{"compound": "L12 VRh3", "system": "-1.2% strain applied along the [001] axis", "method": "DFT (PBEsol)", "volume per atom [Å^3/atom]": 13.2, "expt.": "unstrained VRh3 (Pm-3m): volume 13.55 Å³/atom (diffraction)"}
{"compound": "MgCu4Al", "space_group": "F-43m", "method": "rVV10", "volume per atom [Å^3/atom]": 14.0}
{"compound": "CaRu2GeP", "space_group": "I4mm", "method": "PET-OMat-S (machine-learned potential)", "volume per atom [Å^3/atom]": 17.3}
{"compound": "SrFe2S4", "space_group": "I4/m", "method": "DFT (PBEsol)", "Debye temperature from elastic constants [K]": 272.4}
{"compound": "BaAl", "space_group": "Imma", "method": "N12", "volume per atom [Å^3/atom]": 30.8}
{"compound": "V6ZnSb", "space_group": "Pm-3", "method": "r2SCAN meta-GGA", "ρ [g/cm3]": 7.241, "average nearest-neighbor distance [Å]": 2.443, "lattice parameter along the a axis [Å]": 4.835, "mean distance between the zinc site and the 12 closest atoms [Å]": 2.689}
{"compound": "VMoSSe3", "space_group": "P3m1", "method": "r2SCAN-L", "net magnetic moment μ [μB/atom]": 0.16}
{"compound": "Sr2CdB2O6", "space_group": "C2/m", "method": "HSE06 hybrid DFT", "ρ [g/cm3]": 4.928, "average nearest-neighbor distance [Å]": 1.678, "lattice parameter along the a axis [Å]": 9.297, "b [Å]": 5.222, "c-axis length [Å]": 6.385, "interaxial angle β in the conventional cell [degrees]": 118.2}
{"compound": "NiPtCu8", "space_group": "P4/m", "system": "+1.6% biaxial strain in the (001) plane", "method": "r2SCAN meta-GGA", "lowest ω_opt(Γ) (< 0 if imaginary) [1/cm]": 109.0}
{"compound": "Pd7In", "space_group": "Fm-3m", "method": "r2SCAN meta-GGA", "remark": "doubtful", "average DOS within approximately ±0.2 eV of the Fermi level [states/eV per atom]": 1.333}
{"compound": "Nb2Hf2GeSi", "space_group": "P4mm", "system": "with the lattice vectors of Nb2Ti2GeSi", "method": "DFT (PBEsol)", "remark": "without LO-TO splitting", "maximum zone-center phonon frequency (no LO-TO splitting) [1/cm]": 427}
{"compound": "HgCu", "space_group": "P-6m2", "method": "DFT-LDA", "volume per atom [Å^3/atom]": 16.0}
{"compound": "AuCu5", "space_group": "P-62m", "method": "DFT (PBEsol)", "lowest ω_opt(Γ) (< 0 if imaginary) [1/cm]": 96.37}
{"compound": "ordered CdS0.2Se0.8", "space_group": "R3m", "method": "PET-OMat-S (machine-learned potential)", "bulk modulus K [GPa]": 46}
{"compound": "Ge2IBr3", "space_group": "P-3m1", "method": "optB88-vdW", "remark": "doubtful: it includes the strain energy of another functional's geometry", "heat of formation [eV/atom]": -0.79}
{"compound": "rock salt gallium nitride", "system": "+1% strain applied along the [001] axis", "method": "rSCAN", "E_strain [meV per atom]": 0.881, "uniaxial stress σ (positive in tension) [GPa]": 3.114}
{"compound": "Y2B", "space_group": "R-3m", "method": "PET-OMat-S (machine-learned potential)", "volume per atom [Å^3/atom]": 25.9}
{"compound": "ZrTeS4", "space_group": "C2/m", "method": "GLLB-SC", "remark": "doubtful", "electron effective mass [mₑ]": 0.31}
{"compound": "Cs4OBrI", "space_group": "I4mm", "method": "MACE-MPA-0 (machine-learned potential)", "bulk modulus K [GPa]": 9}
{"compound": "ZnInGa", "space_group": "P4/nmm", "method": "PET-OMAD-S (machine-learned potential)", "volume per atom [Å^3/atom]": 19.3}
{"compound": "La2CaSnO6", "space_group": "R-3", "method": "DFT (PBEsol)", "remark": "without LO-TO splitting", "maximum zone-center phonon frequency (no LO-TO splitting) [1/cm]": 627}
{"compound": "LiO", "space_group": "P-6m2", "method": "RPA@r2SCAN", "remark": "doubtful: it includes the strain energy of another functional's geometry", "energy per atom referenced to the C2/m structure [meV per atom]": 4.60}
{"compound": "Lu4NbV3Si4", "space_group": "I-42m", "method": "DFT (PBEsol)", "remark": "without LO-TO splitting", "maximum zone-center phonon frequency (no LO-TO splitting) [1/cm]": 364}
{"compound": "FrIBrCl", "space_group": "R3m", "method": "HSE06 hybrid DFT", "calculated band gap Eg [eV]": 3.10}